Calculated properties

## Sm6Ni15Sb10 [P63/m]
r²SCAN+rVV10 results
ρ × λ: 26.1 10⁻¹⁶ Ω m²
resistivity × electron MFP, best axis: 12.6 10⁻¹⁶ Ω m²
(ρλ)_max (worst axis): 55.7 10⁻¹⁶ Ω m²
signed spin polarisation of the current (majority +, minority −): 0.00 %
maximum-to-median ratio of the three principal plasma frequencies: 2.3

## Na3MgBiSe [Cc]
HSE06 hybrid DFT results
theoretical smallest direct gap: 1.20 eV

## Cd2GaSbS2 [Cmc21]
r²SCAN+rVV10 results
crystal density: 5.11 g/cm3
energy above the lowest-energy combination of other phases: 41 meV per atom
cohesive energy E_c: 2.99 eV/atom

## LaTaO4 [P21/c]
HSE06 hybrid DFT results
theoretical smallest direct gap: 5.55 eV

## Na3Li2CaNbNiAs4 [P1]
HSE06 hybrid DFT results
theoretical smallest direct gap: 1.07 eV

## NaPt2S3 [P63mc]
optB86b-vdW results
volume: 20 Å3/atom

## Mg17HgSi9 [R3]
r2SCAN meta-GGA results
energy above the lowest-energy combination of other phases: 27 meV per atom

## NbTeS4 [P21/c]
r2SCAN meta-GGA results
transparency bandwidth above the lowest plasmon energy: 0.00 eV
energy width of the hyperbolic regime: 1.79 eV
CIE 1976 a,b chroma: 15
lightness in CIE L*a*b* colour space: 59
CIELAB a*: 13
CIELAB b*: 8

## BaSn2 [P-3m1]
HSEsol results
volume: 34 Å3/atom
lab value: volume = 34.65 Å³/atom (293 K, diffraction)

## Li2BC [R3m]
r2SCAN meta-GGA results
crystal density: 1.52 g/cm3
energy above the lowest-energy combination of other phases: 15 meV per atom
cohesive energy E_c: 4.55 eV/atom
Fermi-level density of states: 0.14 per eV per atom

## La9BiP6S2 [R-3]
r2SCAN meta-GGA results
crystal density: 5.57 g/cm3
energy above the lowest-energy combination of other phases: 31 meV per atom
cohesive energy E_c: 5.47 eV/atom
Fermi-level density of states: 0.23 per eV per atom

## Fe2GeO5 [Imm2], temperature: 300
r²SCAN+U results
Γ_4ph/Γ_total of heat-carrying phonons at 300 K (r2SCAN+U, BTE): 5.2 %
mean free path at which the normalized cumulative κ_ph reaches 0.5 at 300 K in r²SCAN+U BTE calculations: 60.3 nm